Simulation summary

At the SCAN level, trigonal BiNb2SbS4 (space group P-3m1, No. 164) (constrained to the BiNb2AsS4 lattice) (remark: doubtful) shows a density of states within about 0.2 eV of the Fermi level of 0.188 states/eV per atom. At the PBEsol level, Ge3Sb4 (space group Fd-3m) (remark: doubtful: it includes the strain energy of another functional's geometry) shows a formation energy of 0.3 eV/atom. At the HSE06@PBE level, cubic PbHfO3 (initialized in Pm-3m symmetry) shows a theoretical band gap of 3.5 eV. In the lab, PbHfO3 (perovskite, Pbam) shows a band gap of 3.4 eV (optical measurement). At the LDA level, cubic PdNiSi (space group F-43m, No. 216) shows a density of states within about 0.2 eV of the Fermi level of 0.561 states/eV per atom and a mean Fermi velocity of 7.147 10⁵ m/s. According to HSEsol, orthorhombic La2Cl3I3 (space group Amm2, No. 38) has a theoretical band gap of 2.7 eV. According to optB86b-vdW, a 2D form of PdTaNbS6 has a work function of 5.7 eV. According to PBEsol, TiO2 (space group P6222) has a volume of 20 Å³/atom. Measurements on TiO2 (P42/mnm) find a volume of 10.40 Å³/atom (diffraction). At the PBE level, cubic MnSe2 (space group Fd-3m, No. 227) shows a density of states within about 0.4 eV of the Fermi level of 0.371 states/eV per atom, a spin polarisation near the Fermi level of -4.29 %, a shear modulus (Hill average) of 16.22 GPa, a Young's modulus (Hill average) of 41.76 GPa, an elastic constant C11 of 51.47 GPa and an elastic constant C12 of 23.25 GPa. At the HSE06@PBE level, orthorhombic H2HgSnO4 (space group Pmc2_1, No. 26) (+2% (001) biaxial strain) shows a theoretical band gap of 1.7 eV. According to PBE, barium monoferrite (BaFe2S4) (space group I4/m) (+2.4% biaxial strain in the (001) plane) has a volume of 23 Å³/atom. According to PBEsol, SrTiO3 (space group P4mm) (on the lattice of BaTiO3) has a mean distance to the nearest neighbour of 2.064 Å and a mean distance from the Sr site to its 12 nearest neighbours of 2.834 Å. At the MACE-MPA-0 (machine-learned potential) level, rhombohedral SrSi2 (space group R-3m, No. 166) shows a lowest optical phonon at the zone centre (negative if imaginary) of 91.86 cm⁻¹. According to r2SCAN, a 2D form of In3GaS4 has an electron effective mass of 0.28 m_e. According to HSE06, rutile GeO2 (space group P42/mnm) has a theoretical band gap of 3.7 eV. As measured, it has a band gap of 4.68 eV (rutile). At the CHGNet 0.3.0 (machine-learned potential) level, cubic BAs (space group F-43m) shows a volume of 14 Å³/atom. In the lab, BAs (F-43m) shows a volume of 13.63 Å³/atom (diffraction). At the GLLB-SC level, tetragonal HfZr3O8 (space group P-4m2, No. 115) shows a theoretical band gap of 7.3 eV.